Benchmark for ThAuSi (P-6m2)

Volume. Calculations give 22.05 Å³/atom with r2SCAN+rVV10, 22.28 Å³/atom with r2SCAN and 22.34 Å³/atom with PBE. Measurements give 21.81 Å³/atom (diffraction).